Calculated properties

At the HSE06 level, the (0 1 0) face of Cd$_3$Zn$_2$S$_3$Te$_2$ in Cm, #8 (6.3 Å film) shows a calculated VBM–CBM gap of 2.66 eV.

At the r²SCAN level, the strontium palladium germanide SrPd$_2$Ge$_2$ in I4/mmm, #139 shows a lattice parameter a of 4.392 Å and a lattice parameter c of 10.32 Å. Experiment gives SrPd2Ge2 (I4/mmm) a = 4.409, c = 10.127 Å (X-ray diffraction).

At the HSE06+D3 level, an atomically thin sheet of ScSb$_5$Se$_3$Te$_6$ in Cm, #8 (2 layers) shows a calculated VBM–CBM gap of 0.81 eV.

According to PBEsol, the scandium indium sulfide ScInS$_2$ in P6$_3$/mmc, #194 has a modulus of rigidity (Hill average) of 33.23 GPa, a Hill Young's modulus E$_H$ of 82.80 GPa, a single-crystal elastic constant C11 of 95.99 GPa, a single-crystal elastic constant C12 of 29.12 GPa and a single-crystal elastic constant C13 of 30.50 GPa.

At the N12 level, SrCaSn$_6$ intermetallic in R$\bar{3}$m, #166 shows a density of states N(E) averaged over approximately E$_F$ ± 0.4 eV of 0.455 states/eV per atom.

According to HSE12s, V$_2$CuGa intermetallic in P2$_1$/m, #11 (remark: doubtful) has a calculated VBM–CBM gap of 0.00 eV.

According to r²SCAN, a Co$_{Pt}$ center (next to 8 Al and 4 Pt) in MnPt$_3$Al$_2$ intermetallic in P4/mmm, #123 (1 in 12) has a ΔE$_{sub}$ of 0.79 eV.

According to HSE06, InAl$_5$P$_3$Sb$_3$ in P3m1, #156 has a calculated max. energy gap near E$_F$ of 0.271 eV and a calculated E$_{LUMO}$ − E$_{HOMO}$ of 0.271 eV.

According to rVV10, Ba$_5$SrS$_3$I$_6$ in Cm, #8 (remark: doubtful) has a conduction-band effective mass of 0.80 mₑ.

According to r²SCAN, MnNiSn$_4$ intermetallic in I422, #97 has a volume per atom of 19.9 Å³ per atom.

At the HSE06 level, a Re$_{Mo}$ center in zirconium tungsten molybdenum sulfide ZrWMo$_2$S$_8$ in P$\bar{6}$m2, #187 (1 in 6) shows a density of states N(E) averaged over approximately E$_F$ ± 0.4 eV of 0.182 states/eV per atom.

According to PBEsol, the magnesium cadmium zinc selenide Mg$_2$CdZn$_2$Se$_5$ in I$\bar{4}$m2, #119 has a lowest optical phonon frequency at Γ (imaginary shown as negative) of 40.39 cm⁻¹.

According to PET-OMat-S (machine-learned potential), the cobalt silver selenide Co$_4$AgSe$_8$ in F$\bar{4}$3m, #216 (remark: without LO-TO splitting) has an ω$_{max}$(Γ) of 253 cm⁻¹.

According to optB86b-vdW, a Ge$_{Al}$ center in iron aluminum silicide Fe$_2$Al$_3$Si in Fd$\bar{3}$m, #227 (1 in 12) has a density of states N(E) averaged over approximately E$_F$ ± 0.4 eV of 0.577 states/eV per atom.

According to PBEsol, MoPt intermetallic in P4/mmm, #123 has a volume per atom of 14.9 Å³ per atom.

According to HSE06, a neutral Cl$_{Li}$ center in lithium osmium chloride LiOsCl$_6$ in C2/m, #12 (32-atom cell, from the pure elements) (remark: doubtful: it includes the strain energy of another functional's geometry) has a defect formation enthalpy ΔH$_f$ of 5.13 eV.

According to HSE12s, the (001) surface of Au3In2Bi2 in C2/m (5.7 Å film) has a density of states N(E) averaged over approximately E$_F$ ± 0.2 eV of 0.274 states/eV per atom.

According to HSE06, the (001) surface of LaPd4Sn6 in I-42m (15.0 Å film) has a workfunction of 4.35 eV.

At the HSE06 level, the silver tantalum oxide AgTaO$_3$ in Pm$\bar{3}$m, #221 shows a lattice parameter a of 3.957 Å, a density of 9.025 g/cc, an average nearest-neighbor distance of 2.143 Å and an average distance from Ta to its 6 nearest neighbors of 1.979 Å. When AgTaO3 (perovskite type) is measured, the density is 9.244 g/cm³ (X-ray cell volume).

According to r²SCAN+rVV10, a Pb$_{In}$ center (site 2 of 2) in In$_3$AlAs$_2$Sb$_2$ in Amm2, #38 (1 in 12) has a ΔE$_{sub}$ of 1.15 eV.

At the HSE06 level, the (1 0 0) face of VZnGa$_2$ intermetallic in I$\bar{4}$m2, #119 (5.4 Å film) (remark: doubtful) shows a workfunction of 4.30 eV.

At the r²SCAN level, the silver gold tin antimonide Ag$_3$Au$_3$Sn$_4$Sb$_4$ in P$\bar{1}$, #2 shows a density of states N(E) averaged over approximately E$_F$ ± 0.4 eV of 0.397 states/eV per atom.

At the LDA level, Mg11YCu in C2/m shows a density of states N(E) averaged over approximately E$_F$ ± 0.4 eV of 0.458 states/eV per atom.

At the r²SCAN level, a neutral La vacancy (next to 1 Cu, 3 La and 12 Pd) in La3Pd8Cu in Cm (36-atom cell) shows an average outward displacement of the defect's nearest neighbors of -0.232 Å and a maximum atomic displacement in the host lattice of 2.271 Å.

At the HISS level, a Mo$_{W}$ center in zirconium tungsten carbide Zr$_2$W$_2$C$_3$ in R$\bar{3}$m, #166 (1 in 8) shows a density of states N(E) averaged over approximately E$_F$ ± 0.4 eV of 0.232 states/eV per atom.

At the BLYP level, a Mn$_{Ta}$ center in cubic double perovskite Sr$_2$AlTaO$_6$ (1 in 4) (remark: doubtful: the moment doesn't fit the electron count, so bands are partly filled on this k-mesh) shows a M$_{tot}$ per cell of 2.701 μB and a largest local magnetic moment (spin contribution) of 2.385 μB.

According to r²SCAN, In$_2$Al$_2$BAs$_2$P$_3$ in Cm, #8 has a conduction-band effective mass of 0.37 mₑ.

At the r²SCAN-L level, a neutral Te$_{i}$ center in Cd$_5$HgSeTe$_5$ in P3m1, #156 (36-atom cell) shows a calculated max. energy gap near E$_F$ of 0.532 eV and a calculated E$_{LUMO}$ − E$_{HOMO}$ of 0.532 eV.

At the r²SCAN level, the (1 1 0) face of PtAgCu$_2$ intermetallic in P4/mmm, #123 (7.9 Å film) (remark: doubtful) shows a density of states N(E) averaged over approximately E$_F$ ± 0.2 eV of 0.439 states/eV per atom.

According to HSE06, a neutral Va$_{Pt}$ center (11-fold site) in Pt$_5$SiBi in P4/mmm, #123 (28-atom cell, from the pure elements) (remark: doubtful: it includes the strain energy of another functional's geometry) has a defect formation enthalpy ΔH$_f$ of 1.18 eV.

At the PBEsol level, CoPd3 in I4/mmm shows a lattice parameter a of 3.789 Å, a lattice parameter c of 7.643 Å, a density of 11.45 g/cc, an average nearest-neighbor distance of 2.679 Å and a min. internuclear distance of 2.679 Å.

At the HSE06 level, the calcium palladium aluminum germanide Ca$_2$Pd$_3$Al$_4$Ge in P$\bar{4}$m2, #115 shows a density of states N(E) averaged over approximately E$_F$ ± 0.4 eV of 0.382 states/eV per atom.